DFT results

Crystal  Space group  System  Theory  Remark  Calculated band gap [eV]  expt.
orthorhombic radium barium oxide (Ra$_3$BaO$_4$)  Cmmm  -  HSE06  -  3.12  -
monoclinic Co$_2$P$_2$SeS  P2$_1$  -  DD-r2SCANH  -  1.54  -
monoclinic Cu$_2$CdSiSe$_2$Te$_2$  C2  -  LDA  -  0.34  -
trigonal In$_4$N$_2$PSb  P3m1  -  MS1  -  0.00  -
trigonal scandium indium gallium nitride (Sc$_2$InGaN$_4$)  P3m1  ε_[0001] = +1.6%, uniaxial  GW (G0W0 from r2SCAN)  -  2.43  -
rhombohedral rubidium aluminum selenide (RbAlSe$_2$)  R-3m  -  r²SCAN  -  2.33  -
PdBaSbO₆  P312  -  LDA  -  0.00  -
trigonal sodium thorium antimonide (Na$_2$ThSb$_2$)  P-3m1  -  mTASK  -  1.86  -
tetragonal intermetallic Mg$_2$ScSn  P4/mmm  -1.2% biaxial strain parallel to (001)  SG4  -  0.00  -
triclinic tin lead oxide (SnPb$_2$O$_4$)  P1  +3% biaxial strain parallel to (001)  r2SCAN+SOC  -  2.07  -
CdCl2-type MgCl$_2$  -  -  HSE06+D3  -  7.05  band gap = 7.5 eV (estimated from Cl K X-ray emission and absorption spectra)
rhombohedral In$_5$Al$_3$As$_4$Sb$_4$  R3m  -  MS-PBEl  -  0.00  -
Ga4AlN4As  I-4m2  at 10 GPa  PBEsol  -  0.00  -
Rb4SeTe  R-3m  -1.2% biaxial strain in the (11-20) plane  DD-RSH-CAM  -  3.77  -
Au2CaGeSe2Te2  C2  -  HSE06  doubtful: the cells may differ in a second way, such as a distortion that only some of them made, so their differences needn't come from the stated change  2.05  -
tetragonal cadmium indium oxide (CdIn$_2$O$_4$)  P-42m  -  PBEsol  -  0.72  -
pyrochlore Lu$_2$Hf$_2$O$_7$  Fd-3m  -  r²SCAN  -  3.19  -
orthorhombic sodium palladium oxide (Na$_2$Pd$_3$O$_4$)  Immm  ε_[001] = +2%, uniaxial  r2SCAN+D3(BJ)  -  0.59  -
orthorhombic Ca$_3$GeF$_2$  Cmcm  -  optB86b-vdW  -  0.96  -
L12 VRh$_3$  -  ε_[001] = +2.4%, uniaxial  GW (G0W0 from PBEsol)  -  0.00  -
hafnon (HfSiO$_4$)  -  +3% biaxial strain parallel to (001)  HSE06  -  6.88  unstrained HfSiO4 (amorphous): band gap = 6.0 eV
Mn4HgSTe4  R3m  on the lattice of Mg4HgSTe4  HSE12  -  1.20  -
wurtzite AlN  P63mc  -0.75% biaxial strain in the (11-20) plane  PBE0  -  6.41  unstrained AlN (wurtzite, P63mc): band gap = 6.28 eV (300 K)
triclinic bismuth oxide (Bi$_4$O$_7$)  P-1  -2% biaxial strain parallel to (001)  GW (G0W0 from r2SCAN)  -  2.33  unstrained Bi4O7 (P-1): band gap = 1.82 eV (powder, UV-vis diffuse reflectance)
orthorhombic yttrium scandium gallium nitride (YSc$_6$GaN$_8$)  Cmmm  -  SCAN0  -  2.24  -
monoclinic LuScSe$_2$O$_6$F$_2$  Pm  -  vdW-DF-cx  -  3.85  -
cubic cobalt sulfide (CoS)  F-43m  -  HSE06  -  0.00  -
tetragonal intermetallic Nb$_2$MoZn  P4/mmm  -  HSEsol  -  0.00  -
trigonal B$_2$Al$_4$P$_5$As  P3m1  -0.75% biaxial strain parallel to (0001)  AM05  -  0.35  -
tetragonal Sr$_2$OTe  P4/nmm  -  LDA  -  1.89  -
tetragonal Hf$_3$Pt$_3$Ge$_2$C  I-4m2  in the Ti$_3$Pt$_3$Ge$_2$C lattice  PBEsol0  -  1.66  -
monoclinic Ba$_2$ZnO$_2$Cl$_2$  C2/m  -  M05  -  6.67  -